DFT results

| formula | symmetry | system | method | remark | result | lab value |
|---|---|---|---|---|---|---|
| Ga2SnI6 | R3 | Pb substituting for Sn, 1 in 4 | DD-PBE0 | - | calculated widest gap near the Fermi level 3.137 eV; calculated gap between filled and empty levels 3.137 eV | - |
| NaInSi2O6 pyroxene | - | B on the Si site, 1 in 8 | DFT-HSE06 | - | calculated widest gap near the Fermi level 2.804 eV; calculated gap between filled and empty levels 2.723 eV; net spin moment of the cell 1 μB; largest spin moment on one atom 0.668 μB | - |
| monoclinic AgTeO3 | #11 | - | DFT-HSE06 | - | calculated widest gap near the Fermi level 2.780 eV; calculated gap between filled and empty levels 2.780 eV | - |
| orthorhombic perovskite lanthanum gallate | - | Y on the La site, 1 in 8 | DFT-HSE06 | - | calculated widest gap near the Fermi level 5.449 eV; calculated gap between filled and empty levels 5.449 eV | undoped LaGaO3 (Pnma): band gap 4.4 eV |
| trigonal ordered Ba0.5Sr0.5Ga2O4 | #162 | neutral O monovacancy (2-fold site), 42-atom cell | r2SCAN+rVV10 | - | calculated widest gap near the Fermi level 3.023 eV; calculated gap between filled and empty levels 3.023 eV | - |
| ordered InSe0.75S0.25 | - | neutral Se monovacancy (site 3 of 6) in a sheet, 32-atom cell | HSE03 | - | calculated widest gap near the Fermi level 1.005 eV; calculated gap between filled and empty levels 1.005 eV | - |
| tetragonal Ge2Si | #141 | - | DFT-r2SCAN | - | calculated widest gap near the Fermi level 0.701 eV; calculated gap between filled and empty levels 0.701 eV | - |
| monoclinic CsTaP2O8 | #12 | F on the O site (site 2 of 3), 1 in 24 | DFT-HSE06 | doubtful: a hybrid seldom loses a moment, so this one has probably kept a false state from its start | calculated widest gap near the Fermi level 5.000 eV; calculated gap between filled and empty levels 0.000 eV; net spin moment of the cell 0.000 μB; largest spin moment on one atom 0.000 μB | - |
| CdCN2 | R-3m | Ru substituting for Cd, 1 in 8 | DFT-r2SCAN | - | calculated widest gap near the Fermi level 1.301 eV; calculated gap between filled and empty levels 1.301 eV | - |
| LiYMo3O8 | P3m1 | - | r2SCAN+SOC | - | calculated widest gap near the Fermi level 1.539 eV; calculated gap between filled and empty levels 1.539 eV | - |
| Ba2HFBr2 | P-4m2 | I substituting for Br, 1 in 8 | M06-SX | - | calculated widest gap near the Fermi level 5.044 eV; calculated gap between filled and empty levels 5.044 eV | - |
| triclinic InSbSTe2 | #1 | neutral Te monovacancy (site 2 of 4), 30-atom cell | HSE06+D3(BJ) | - | calculated widest gap near the Fermi level 0.756 eV; calculated gap between filled and empty levels 0.756 eV | - |
| trigonal selenium | - | - | r2SCAN+D3(BJ)-ATM | - | calculated widest gap near the Fermi level 1.161 eV; calculated gap between filled and empty levels 1.161 eV | band gap 1.85 eV (300 K) |
| monoclinic Sc5InN6 | #10 | - | DFT (LDA) | - | calculated widest gap near the Fermi level 0.424 eV; calculated gap between filled and empty levels 0.424 eV | - |
| tetragonal Mg2CuAlSe4 | #121 | Fe on the Mg site, 1 in 8 | evGW0@r2SCAN | - | calculated widest gap near the Fermi level 1.292 eV; calculated gap between filled and empty levels 1.292 eV | - |
| monoclinic zinc selenide | #8 | - | r2SCAN+D3(BJ) | - | calculated widest gap near the Fermi level 1.956 eV; calculated gap between filled and empty levels 1.956 eV | ZnSe (F-43m): band gap 2.58 eV (298 K) |
| rhombohedral ordered Ge0.125Si0.875 | #160 | - | DSH | - | calculated widest gap near the Fermi level 1.097 eV; calculated gap between filled and empty levels 1.097 eV | - |
| orthorhombic RbTbZnTe3 | #63 | - | DFT-PBEsol | not the ground state | calculated widest gap near the Fermi level 0.207 eV; calculated gap between filled and empty levels 0.207 eV | - |
| chalcopyrite CuAlSe2 | I-42d | - | DFT-HSE06 | - | calculated widest gap near the Fermi level 2.302 eV; calculated gap between filled and empty levels 2.302 eV | band gap 2.67 eV (chalcopyrite, 298 K) |
| rhombohedral Sb2Te3 | R-3m | Ga substituting for Sb, 1 in 14 | HSE12 | - | calculated widest gap near the Fermi level 0.514 eV; calculated gap between filled and empty levels 0.514 eV | undoped Sb2Te3 (rhombohedral, R-3m): band gap 0.3 eV |
| hexagonal Ba3As2P | #189 | neutral P monovacancy, 36-atom cell | optB88-vdW | - | calculated widest gap near the Fermi level 0.426 eV; calculated gap between filled and empty levels 0.000 eV | - |
| In2Te5 | C2/m | neutral Te vacancy (next to 4 Te), 35-atom cell | DD-r2SCANH | doubtful: the step to a band edge, which was taken from another method's bands, may not hold here | calculated widest gap near the Fermi level 0.588 eV; calculated gap between filled and empty levels 0.588 eV | - |
| monoclinic MgPb4Se5 | #12 | Li on the Pb site (site 1 of 2), 1 in 12 | DFT-HSE06 | - | calculated widest gap near the Fermi level 1.002 eV; calculated gap between filled and empty levels 0.000 eV | - |
| orthorhombic RbKAuSb | #40 | - | DFT-HSE06 | - | calculated widest gap near the Fermi level 1.590 eV; calculated gap between filled and empty levels 1.590 eV | - |
| tetragonal CaAu2O4 | #88 | S on the O site, 1 in 16 | DFT-HSE06 | - | calculated widest gap near the Fermi level 2.992 eV; calculated gap between filled and empty levels 2.992 eV | - |
| triclinic SnSi5 | #1 | - | DFT-HSE06 | - | calculated widest gap near the Fermi level 0.697 eV; calculated gap between filled and empty levels 0.697 eV | - |
| trigonal RbKNaSb | #164 | Bi on the Sb site, 1 in 8 | DFT-HSE06 | - | calculated widest gap near the Fermi level 0.794 eV; calculated gap between filled and empty levels 0.794 eV | - |
| beta-iron disilicide | - | Ru on the Fe site (site 1 of 2), 1 in 8 | DFT-HSE06 | - | calculated widest gap near the Fermi level 1.643 eV; calculated gap between filled and empty levels 1.643 eV | undoped FeSi2 (orthorhombic β, Cmce): band gap 0.85 eV (298 K, direct) |
| rhombohedral ZnV2O4 | #160 | - | DFT-HSE06 | doubtful | calculated widest gap near the Fermi level 2.186 eV | - |
| Pb8Sn2Se5Te5 | P1 | S substituting for Se (site 3 of 5), 1 in 10 | r2SCANh | - | calculated widest gap near the Fermi level 0.851 eV; calculated gap between filled and empty levels 0.851 eV | - |
| orthorhombic selenium monosulfide | #19 | Te on the Se site (site 2 of 2), 1 in 16 | M05 | - | calculated widest gap near the Fermi level 2.923 eV; calculated gap between filled and empty levels 2.923 eV | - |
| rhombohedral Sr4HgPb2 | #166 | Sc on the Sr site (7-fold site), 1 in 16 | DFT-HSE06 | doubtful | calculated widest gap near the Fermi level 0.203 eV; calculated gap between filled and empty levels 0.203 eV; net spin moment of the cell 1 μB | - |